According to LDA, a (100)-oriented monoclinic TeSe$_{5}$ surface in C2, #5 (t$_{film}$ = 5.3 Å) (remark: doubtful: it includes the strain energy of another functional's geometry) has an E$_{surf}$ of 0.41 J m⁻². At the rev-vdW-DF2 level, La4AsTe3 in R-3m (remark: doubtful: it includes the strain energy of another functional's geometry) shows a heat of formation of -1.62 eV per atom. According to revTPSS, Li substituting for Ga in Ti6Ga2As in P-62m (16.7% Li) has a density of states within about 0.4 eV of the Fermi energy of 0.984 states/eV per atom. At the GGA-PBEsol level, substitutional Si on the C site (Si$_{\mathrm{C}}$) (site 2 of 2) in rhombohedral Sc$_{8}$C$_{4}$N in R$\bar{3}$m, #166 (25% Si-doped) (remark: doubtful: the average over energy may be far from the value at the Fermi level itself, and can even change the other way) shows a density of states within about 0.4 eV of the Fermi energy of 0.665 states/eV per atom. According to GGA-PBEsol, substitutional Fe on the vanadium site (Fe$_{\mathrm{V}}$) (site 1 of 3) in orthorhombic HfV$_{3}$O$_{8}$ in Pmmm, #47 (1 out of 9) has a density of states within about 0.4 eV of the Fermi energy of 0.590 states/eV per atom, a spin polarization around the Fermi energy of 55.36 %, a net spin magnetic moment per cell of 10.92 μB and a maximum site-projected spin moment of 3.585 μB. Experiment gives undoped SnS2 (4-layer polytype, P63mc) a band gap of 2.22 eV (optical absorption). At the HSE level, substitutional Pt on the Sn site (Pt$_{\mathrm{Sn}}$) in 4H-tin disulfide (1 out of 8) shows a calculated largest energy gap near the Fermi level of 2.109 eV and a calculated energy of the lowest unoccupied state relative to the highest occupied state of 2.109 eV. At the PET-MAD-S 1.6 (machine-learned potential) level, BiAlTe3 in P21/m shows a volume of 38.1 Å3/atom. According to SevenNet-0 (machine-learned potential), LaRh2CoGa4 in R-3m has a volume of 17.0 Å3/atom. At the LAK level, tetragonal Ta$_{2}$RuNiSn$_{2}$ in I$\bar{4}$2d, #122 shows a hole effective mass (harmonic mean over directions) of 0.537 m_0. According to GGA-PBEsol, a (110)-oriented tetragonal Ba$_{5}$AgZn$_{4}$ surface in P4/mmm, #123 (t$_{film}$ = 11.3 Å) has an E$_{vac}$ − E$_{F}$ of 2.51 eV. At the HSEsol level, SnPt4Se10 in P-3m1 shows a density of states within about 0.4 eV of the Fermi energy of 0.086 states/eV per atom. At the rev-vdW-DF2 level, substitutional Mn on the Ni site (Mn$_{\mathrm{Ni}}$) (14-fold site) in tetragonal ScNi$_{5}$Al$_{4}$ in P4/mmm, #123 (1 out of 20) shows a density of states within about 0.4 eV of the Fermi energy of 0.503 states/eV per atom.